Simulation summary

* tetragonal manganese disilicide (P4/mmm, no. 123): r2SCAN largest spin moment within a sphere 0.78 μB
* triclinic Fe$_{7}$(AsO$_{4}$)$_{6}$ (P-1, no. 2): r²SCAN+U largest spin moment within a sphere 3.95 μB
* hexagonal YbFe$_{6}$Ge$_{6}$ (P6/mmm, no. 191): r2SCAN largest spin moment within a sphere 2.56 μB, best other order less best altermagnet -316 meV per magnetic atom [observed: ordered moment = 1.5 μB (for Fe, roughly, below 63 K, by neutron diffraction, on a single crystal)]
* double perovskite Ca$_{2}$FeWO$_{6}$: r²SCAN+U largest spin moment within a sphere 3.44 μB, best other order less best altermagnet -5.0 meV per magnetic atom
* monoclinic Sr$_{8}$Ca$_{2}$La (C2/m, no. 12): r2SCAN largest spin moment within a sphere 1.05 μB
* tetragonal Cr$_{3}$NiRh$_{4}$ (I4/mmm, no. 139): r2SCAN largest spin moment within a sphere 2.77 μB
* orthorhombic MnGeF$_{4}$ (Pmn2$_{1}$, no. 31): r²SCAN+U largest spin moment within a sphere 4.20 μB, best other order less best altermagnet -5.0 meV per magnetic atom
* hexagonal Mn$_{4}$InGeC$_{2}$ (P-6m2, no. 187): r2SCAN largest spin moment within a sphere 2.34 μB, mean spin splitting in the top 1 eV of filled states 0.021 eV, mean spin splitting in the bottom 1 eV of empty states 0.035 eV, largest spin polarisation of a current 0.0 %, best other order less best altermagnet 3.1 meV per magnetic atom
* tetragonal Au$_{2}$MnAl (P4/mmm, no. 123): r2SCAN largest spin moment within a sphere 4.08 μB
* K3Ac2NpTe6 (C2/m): r²SCAN+rVV10 largest spin moment within a sphere 3.87 μB
* tetragonal Y$_{2}$MnPt$_{3}$Ga$_{4}$ (P-4m2, no. 115): r2SCAN largest spin moment within a sphere 3.77 μB
* Co7Ge4 (P-6m2): r2SCAN largest spin moment within a sphere 1.87 μB, best other order less best altermagnet -66 meV per magnetic atom
* tetragonal Cr$_{9}$FeB$_{6}$ (I4/m, no. 87): r2SCAN largest spin moment within a sphere 1.99 μB
* Ra2OsO4 (I4/mmm): r2SCAN largest spin moment within a sphere 0.83 μB
* Fe(SO4)F (P-1): r²SCAN+U largest spin moment within a sphere 4.04 μB [observed: Fe(SO4)F (C2/c): ordered moment = 4.32 μB (for Fe, at 2 K, by neutron diffraction)]
* triclinic SFWO (P-1, no. 2): r²SCAN+U largest spin moment within a sphere 3.45 μB [observed: Sr2FeWO6 (P21/c): ordered moment = 3.86 μB (for Fe, 10 K, neutron powder diffraction)]
* tetragonal EuFe$_{2}$Si$_{2}$ (I4/mmm, no. 139): r2SCAN largest spin moment within a sphere 6.65 μB
* orthorhombic Sc$_{5}$TiZn$_{6}$ (Cmmm, no. 65): r2SCAN largest spin moment within a sphere 1.13 μB
* La2NiPdO6 (C2/m): r²SCAN+U largest spin moment within a sphere 1.61 μB
* NiIrO4 (P2/c): r²SCAN+U largest spin moment within a sphere 1.52 μB
* KCeMnTe3 (Cmcm): r²SCAN+rVV10 largest spin moment within a sphere 4.28 μB, best other order less best altermagnet -9.0 meV per magnetic atom
* monoclinic Gd$_{2}$SeCl$_{4}$ (C2/c, no. 15): r2SCAN largest spin moment within a sphere 6.97 μB, best other order less best altermagnet 0.0 meV per magnetic atom
* monoclinic C$_{6}$H$_{4}$Cl$_{2}$N$_{2}$NiO (P2/c, no. 13): r²SCAN+rVV10 largest spin moment within a sphere 1.59 μB, mean spin splitting in the top 1 eV of filled states 0.005 eV, mean spin splitting in the bottom 1 eV of empty states 0.006 eV, best other order less best altermagnet 0.2 meV per magnetic atom
* hexagonal Hf$_{3}$Zr$_{3}$VBi$_{2}$ (P-62m, no. 189): r2SCAN largest spin moment within a sphere 1.19 μB
* RbKHgF6 (P3m1): r2SCAN largest spin moment within a sphere 0.57 μB
* orthorhombic AgCrTiS$_{4}$ (I2$_{1}$2$_{1}$2$_{1}$, no. 24): r2SCAN largest spin moment within a sphere 2.76 μB, best other order less best altermagnet -33 meV per magnetic atom
* CdI2-type cobaltous iodide: r²SCAN+U+rVV10 largest spin moment within a sphere 2.62 μB
* CuCoAlO4 (No. 91): r²SCAN+U largest spin moment within a sphere 2.43 μB, best other order less best altermagnet -30 meV per magnetic atom
* triclinic La$_{2}$Mn$_{3}$Si$_{5}$ (P-1, no. 2): r2SCAN largest spin moment within a sphere 3.18 μB, best other order less best altermagnet -74 meV per magnetic atom
* monoclinic C$_{9}$H$_{3}$Co$_{2}$FO$_{6}$ (C2/c, no. 15): r²SCAN+rVV10 largest spin moment within a sphere 2.53 μB, best other order less best altermagnet -3.0 meV per magnetic atom
* monoclinic Y$_{4}$Zn$_{2}$S (C2/m, no. 12): r2SCAN largest spin moment within a sphere 0.07 μB
* Y3Sn2 (P4/mbm): r2SCAN largest spin moment within a sphere 0.08 μB